Computed values

As measured, unstrained ZnO (P63mc) has a band gap of 3.3 eV (298 K). PBEsol gives wurtzite ZnO [P6$_3$mc, No. 186] (+1% biaxial strain in the (0001) plane) a computed band gap of 0.73 eV.

In the lab, unstrained K2PdBr4 (P4/mmm) shows an optical gap of 1.82 eV (single crystal, 8 K, optical absorption). PBE predicts that K$_2$PdBr$_4$ [P4/mmm, No. 123] (on the lattice of K2PdCl4) has a computed band gap of 0.95 eV.